Computed values

[DFT-PBEsol] TiHfO4 [#113]: computed bandgap = 2.33 eV; vs experiment: TiHfO4 (orthorhombic, Pbcn): optical gap = 3.42 eV (film, annealed, indirect allowed transition, XPS Hf:Ti 0.38:0.62, optical absorption)
[PET-OMat-S (machine-learned potential)] Sr2HfMnO6 [P4/mmm], -1% uniaxial strain along [001] (remark: not the ground state): volume = 13.0 Å3/atom
[SevenNet-0 (machine-learned potential)] Rh3W [#194]: volume = 14.5 Å3/atom; vs experiment: volume = 14.00 Å³/atom (diffraction)
[DFT-PBE] Nb2O5 [#59]: lattice parameter along the a axis = 3.840 Å, cell length b = 13.01 Å, c = 4.010 Å, calculated density = 4.408 g/cm^3, mean NN distance = 1.864 Å, minimum distance from O to its nearest neighbors = 1.784 Å; vs experiment: Nb2O5 (monoclinic): density = 4.6 g/cm³
[DFT-PBE] GaCd3N [#221]: density of states within about 0.2 eV of the Fermi energy = 0.572 states/eV per atom
[DFT-r2SCAN] RuPt2NiSi4 [Pm]: E_form = -0.65 eV/atom
[optB88-vdW] SnHfS4 [#164]: Voigt–Reuss–Hill shear modulus = 24.68 GPa, Young's modulus E in the Hill approximation = 61.05 GPa, second-order elastic constant C11 = 136.3 GPa, second-order elastic constant C12 = 30.17 GPa, second-order elastic constant C13 = 12.52 GPa
[DFT-PBE] Ni6FeMn [#123], +1.5% biaxial strain parallel to (100), zero out-of-plane strain: mean NN distance = 2.517 Å, minimum distance from Mn to its nearest neighbors = 2.535 Å, distance from Mn to its farthest first-shell neighbor = 2.575 Å
[DFT (LDA)] TaS2, 2D sheet, in-plane εxx = εyy = +3.2%: density of states within about 0.2 eV of the Fermi energy = 0.564 states/eV per atom, ΔE vs. the undeformed cell = 23.22 meV per atom, mean in-plane 2D stress (positive = tensile) = 3.504 N/m
[DFT-PBEsol] TiS [#194], +2.25% (0001) biaxial strain (remark: without LO-TO splitting): maximum zone-center phonon frequency (no LO-TO splitting) = 354 cm^-1
[HSE06@PBE] 3C-SiC [#216], -2% (001) biaxial strain: computed Eg^dir = 5.758 eV; vs experiment: unstrained SiC (3C, F-43m): smallest direct gap = 5.8 eV (X5v-X1c critical point transition, assigned with band calculation, reflectivity)
[DFT-PBEsol] SnGeSi2O8 [#35]: hole effective mass (harmonic mean over directions) = 1.377 m_e
[DFT-PBEsol] AlGa2As3 [#44], +2% biaxial strain parallel to (001), zero out-of-plane strain: mean biaxial stress (tension positive) = 2.921 GPa
[DFT-PBEsol] Al2CdSe2Te2 [#5]: minimum distance from Al to its nearest neighbors = 2.418 Å, distance from Al to its farthest first-shell neighbor = 2.626 Å
[DFT-PBEsol] AlGa2GdO6 [#146], +1.5% uniaxial deformation along [0001]: highest spin magnetic moment among all atomic sites = 6.780 μB, ΔE vs. the undeformed cell = 1.449 meV per atom, uniaxial stress (tension positive) = 3.296 GPa
[MS2] CrTiNbN3 [P-3m1], P-3m1 order with 33% unlike pairs: net magnetic moment μ = 0.40 μB/atom
[DFT-PBE] Nb4AsP3 [#8] (remark: doubtful): density of states within about 0.2 eV of the Fermi energy = 0.158 states/eV per atom
[GFN1-xTB (tight binding)] Al3PAs2 [#44] (remark: without LO-TO splitting): maximum zone-center phonon frequency (no LO-TO splitting) = 404 cm^-1
[PBE+D3(BJ)] GaInO3 [#155]: me* = 0.16 m_e
[HSE06@PBE] antifluorite Na2S [#225], -1.6% (001) biaxial strain: computed bandgap = 3.45 eV
[HSE06@PBE] GaAlSb2 [P3m1], at 20 GPa: computed Eg^dir = 1.665 eV
[DFT-r2SCAN] Al2NP [#187]: me* = 0.21 m_e
[optB88-vdW] rock-salt HfN [Fm-3m]: volume = 11.6 Å3/atom; vs experiment: volume = 11.53 Å³/atom (diffraction)
[rigid-ion Morse (force field)] ZnGeO3 ilmenite, under 3 GPa: volume = 9.6 Å3/atom